First-principles data

Task: estimate the DFT-r2SCAN result for hexagonal BaPtSb(112̄0) surface [No. 187] (film 9.2 angstroms in thickness).
Answer: workfunction 3.5 eV

Task: estimate the DFT-HSE06 result for tetragonal ScSi₂NbO₈ [No. 119].
Answer: calculated largest energy gap near the Fermi level 4.495 eV and calculated highest occupied to lowest unoccupied eigenvalue gap 4.495 eV

Q: What does DFT-PBEsol give for a neutral Ga-on-P antisite defect in zinc blende GaP [No. 216] (32-atom supercell) (remark: doubtful: the moment doesn't fit the electron count, so bands are partly filled on this k-mesh)?
A: The calculated largest energy gap near the Fermi level is 0.849 eV and the calculated highest occupied to lowest unoccupied eigenvalue gap is 0.000 eV.
Experimentally, undoped GaP (F-43m) has a band gap of 2.26 eV (300 K).

Task: estimate the DFT-PBE result for Cd substituting for Mg in MgW [Cmmm] (under -1% of biaxial strain in the (010) plane, 1 in 18) (remark: doubtful: it includes the strain energy of another functional's geometry).
Answer: substitution energy 0.1 eV

Task: estimate the DFT-PBE result for zinc blende CdS [No. 216].
Answer: ω_max(Γ) of the simulation cell 271.3 1/cm

Task: estimate the DFT-PBE result for A7 Sb(0001) surface (film 3.7 angstroms in thickness).
Answer: calculated minimum direct band gap 0.858 eV

Task: estimate the DFT-PBEsol result for trigonal GaBSb₂ [No. 156].
Answer: length of lattice vector a 3.970 angstrom, unit-cell edge length c 6.703 angstrom, mass per unit volume 5.882 g/cc, mean nearest-neighbour (NN) spacing 2.380 angstrom and shortest interatomic distance 2.293 angstrom

Q: What does revPBE give for cubic AgW₃ [No. 225]?
A: The heat of formation is 0.7 eV/atom.